First-principles data

At the HSE06+D3(BJ) level, Zn on the Se site (Zn(Se)) (site 2 of 2) in gamma-gallium selenide (1/14 substitution) (remark: doubtful) shows a computed largest gap near EF of 0.770 eV. Experimentally, undoped GaSe (R3m) has a band gap of 2.0 eV. At the DFT (LDA) level, neutral interstitial Cl (Cl(i)) in lead chloride (PbCl2) (Fm-3m) (simulation box of 24 atoms) (remark: doubtful) shows a total magnetic moment per cell of 0.000 μB and a maximum site-projected spin moment of 0.000 μB. According to TPSS, Pb2CdS3 (Immm) (remark: doubtful: it includes the strain energy of another functional's geometry) has a formation energy per atom of -0.55 eV per atom. According to BLYP, the (001) YGaF6 surface (Fm-3m) (16.2 Å thick film) has an ionization potential of 8.66 eV. At the OFR2 level, neutral antisite Ti on the Ge sublattice (Ti(Ge)) in Ti3Mo3Ge2Si (P31m) (simulation box of 27 atoms) shows an average DOS within approximately ±0.4 eV of the Fermi level of 0.764 states/eV per atom. According to DFT-PBEsol, the (001) surface of Ta6W5Ru (Immm) (13.6 Å film) has a computed VBM–CBM gap of 0.00 eV. At the PBEsol+DMFT level, Ti3AlC (R-3m) shows a maximum dynamically screened moment of a d shell in the paramagnetic state of 0.129 μB and a largest instantaneous d-electron local moment of 1.609 μB. At the DFT-PBEsol level, Mn8Si (I4/mmm) shows a formation energy per atom of -0.14 eV per atom. According to DFT-r2SCAN, the (100) Ta2VSi2 surface (P4/mbm) (12.9 Å thick film) has an average nearest-neighbor distance ⟨dNN⟩ of 2.484 Å, a slab thickness between the outermost nuclei of 11.65 Å and a shortest nearest-neighbor distance of 2.395 Å. According to DFT-r2SCAN, La2YGa3N6 (C2) has a hole effective mass (harmonic mean over directions) of 1.499 m_e and a mixing enthalpy with respect to P3121 LaGaN2 and P3121 YGaN2 of 3.772 meV atom⁻¹. At the DFT-PBEsol level, orthorhombic barium vanadium sulfide shows a formation energy per atom of -1.48 eV per atom. According to vdW-DF, Ni5PbAs (P4/mmm) has an average DOS within approximately ±0.4 eV of the Fermi level of 0.564 states/eV per atom. At the TASK level, Bi2S2Se (R-3m) shows a computed direct gap Eg,dir of 1.841 eV. At the PET-OMat-S (machine-learned potential) level, a neutral Se-site vacancy (V(Se)) (site 1 of 2) in ordered PbSe0.375Te0.625 (P-4m2) (32-atom supercell, referenced to the pure elements) shows a ΔEf of 2.25 eV. According to HSE12s, the (001) V4W5 surface (C2/m) (6.5 Å thick film) has a workfunction of 3.50 eV. At the SevenNet-0 (machine-learned potential) level, a neutral Ca-site vacancy (V(Ca)) (15-fold site) in Ca2GaAl2 (C2/m) (30-atom supercell, referenced to the pure elements) shows a ΔEf of 1.91 eV. According to DFT-PBEsol, Mg5Pd4Sn (P4/mmm) has a frequency of the lowest Γ-point optical mode (negative values denote imaginary frequencies) of 40.91 cm⁻¹. At the DFT-HSE06 level, the (100) surface of RbBa2TaO5 (Immm) (8.1 Å film) shows an E_surf of 0.58 J m-2. At the TASK level, Ba on the La site (Ba(La)) in SrLa2O4 (Cmcm) (12.5% Ba doping) shows a total magnetic moment per cell of 1.002 μB. According to SevenNet-l3i5 (machine-learned potential), Cd2HgSSe2 (Cmc21) has a volume of 29.0 Å³/atom. At the DFT-PBEsol level, Sc6Si2C (Fm-3m) (remark: without LO-TO splitting) shows an ω_max(Γ) of 577 cm⁻¹. According to r2SCAN+SOC, the (11-20) BaIr surface (P6_3/mmc) (10.9 Å thick film) has a workfunction of 2.25 eV. According to PET-OMat-S (machine-learned potential), Cu6Al (R-3m) has a volume of 12.3 Å³/atom. At the vdW-DF2 level, a (001) slab of MoCo2 (~8 Å thick ({0001} of the parent hexagonal lattice), outermost Co replaced by Ru) shows a workfunction of 5.31 eV.